Calculated properties

InGa5Sc2N8 (space group #111), -1% [001] uniaxial strain by DFT (PBEsol) => volume per atom 13 Å3/atom
NiCoSi (space group F-43m) by MS2 => calculated bandgap energy 0.0 eV
AsGe2BiSe5 (space group #156) by rev-vdW-DF2 => volumetric mass density 6.133 g/cm3, mean nearest-neighbor separation 2.715 Å, unit-cell edge length a 3.945 Å, cell length c 16.55 Å, mean distance d_avg of the 6 nearest atoms from the As site 2.761 Å
AuCuSn2 (space group P-31m), +2.4% uniaxial strain along [1-100] by r2SCAN+D3(BJ) => volume per atom 21 Å3/atom
ScVSe2Te2 (space group #187) by PBE+D3(BJ) => unit-cell edge length a 3.695 Å, cell length c 12.02 Å, volumetric mass density 5.948 g/cm3, mean nearest-neighbor separation 2.688 Å
CaH12O6Br2 (space group #150), uniaxial strain ∥ [0001]: +1%, transverse dimensions constant by DFT (PBEsol) => softest optical mode frequency at q = 0 (negative if unstable) 62.69 cm^-1, ⟨ε∞⟩ 2.730, zero-frequency electronic refractive index (directional average) 1.652, optical birefringence (extraordinary minus ordinary) -0.053
gold(I) chloride (space group #186) by PBEsol+U => volume per atom 22 Å3/atom
rock salt tantalum carbide (space group #225) by DFT (PBEsol) => volume per atom 11 Å3/atom; vs lab value: volume 11.04 Å³/atom (diffraction)
LiPbTiH6 (space group #131) by AM05 => DOS within ~0.4 eV of EF 0.296 states/eV per atom
Ti2NbVO8 (space group #12), external pressure of 6 GPa by SCAN => net spin moment 0.2 Bohr magnetons per atom
ZnCdSi2O6 (space group #8), (010) in-plane biaxial strain of +1.5% by PET-OMat-S (machine-learned potential) => strain energy 4.943 meV/atom, mean in-plane stress σ∥ (positive = tensile) 5.149 GPa
Mg3ZnO4 (space group Pm-3m) by revTPSS (remark: doubtful: it includes the strain energy of another functional's geometry) => energy per atom referenced to the P3m1 structure -108.0 meV/atom